First-principles data

CrAs (#62)
functional: revPBE
formation energy: -0.2 eV per atom

Pd2In3 (#164)
functional: vdW-DF3-opt2
formation energy: -0.5 eV per atom
observed: formation enthalpy = -285 kJ/mol (at 300 K, by direct drop calorimetry)

tetragonal Na3SbS4 (#114)
functional: r²SCANh
formation energy: -1.0 eV per atom

marcasite-type RuAs2
functional: revPBE
formation energy: -0.3 eV per atom

K3SbS4 (#36)
functional: vdW-DF-cx
formation energy: -0.9 eV per atom

Bi4GeTe7 (#164)
functional: HSE06, corrected for spin-orbit coupling
formation energy: -0.1 eV per atom
observed: formation enthalpy = -191 kJ/mol (quantitative DTA)

Ru3Sn7 (#229)
functional: DFT (PBE)
formation energy: -0.2 eV per atom

Li2MoO3(TeO3) (#14)
functional: B3LYP
formation energy: -1.9 eV per atom

EuCdGeSe4 (#40)
functional: DFT-LDA
formation energy: -0.9 eV per atom

Li2GeO3 (#36)
functional: LAK
formation energy: -2.1 eV per atom

K3Cr2P3S12 (#14)
functional: vdW-DF3-opt2
remark: it relaxed far from the starting structure
formation energy: -0.7 eV per atom

Ba2YInTe5 (#36)
functional: HSE06 hybrid DFT
formation energy: -1.5 eV per atom

corundum-type Mg4Ta2O9 (#165)
functional: DFT (PBE)
formation energy: -2.8 eV per atom

Sm2Ti2O5S2 (#139)
functional: SCAN
formation energy: -3.2 eV per atom

rock-salt CdO
functional: HSE06+D3
formation energy: -1.1 eV per atom
observed: formation enthalpy = -60.86 kcal/mol (cubic, 298 K)

MoI2 (#64)
functional: r2SCAN meta-GGA
formation energy: -0.5 eV per atom
observed: formation enthalpy = -105 kJ/mol

Sn4As3 (#166)
functional: revPBE+D3
formation energy: -0.1 eV per atom

L21 Pd2ZrIn
functional: vdW-DF2
formation energy: -0.6 eV per atom

reedmergnerite (NaSi3BO8)
functional: DFT (PBE)
formation energy: -2.6 eV per atom

B2 YMg (Pm-3m)
functional: optB86b-vdW
formation energy: -0.1 eV per atom
observed: formation enthalpy = -25.3 kJ/mol (by calorimetry)

cubic perovskite CsCaCl3 (Pm-3m)
functional: DFT (PBE)
formation energy: -2.3 eV per atom

cubic Rb2TeI6
functional: DFT (PBE)
formation energy: -0.8 eV per atom

C14 LaOs2
functional: HSEsol
formation energy: 0.0 eV per atom

A-type Ce2O3
functional: DFT (PBEsol)
formation energy: -3.3 eV per atom
observed: formation enthalpy = -3.7233 eV/atom (298 K)

LaAu2Ge2 (#139)
functional: r²SCANh
formation energy: -0.7 eV per atom

ZnAl2O4 spinel
functional: rVV10
formation energy: -2.8 eV per atom
observed: formation enthalpy = -2067 kJ/mol (cubic)

YIG (Y3Fe5O12)
functional: r2SCAN meta-GGA
formation energy: -2.5 eV per atom
observed: formation enthalpy = -4980 kJ/mol (cubic garnet, powder, 298 K, oxide melt drop solution calorimetry)

monoclinic Bi3FeMo2O12
functional: PBE0
formation energy: -1.6 eV per atom

CuAs2O4 (#135)
functional: HSEsol
formation energy: -1.1 eV per atom

NaYTe4O10 (#133)
functional: DFT (PBEsol)
formation energy: -1.6 eV per atom

zinc-blende BeS (F-43m)
functional: SCAN
formation energy: -1.3 eV per atom
observed: formation enthalpy = -56.1 kcal/mol (298 K)

B2 HfRh
functional: r²SCAN+rVV10, corrected for spin-orbit coupling
formation energy: -0.9 eV per atom
observed: formation enthalpy = -191.6 kJ/mol (experimental value quoted from Topor and Kleppa)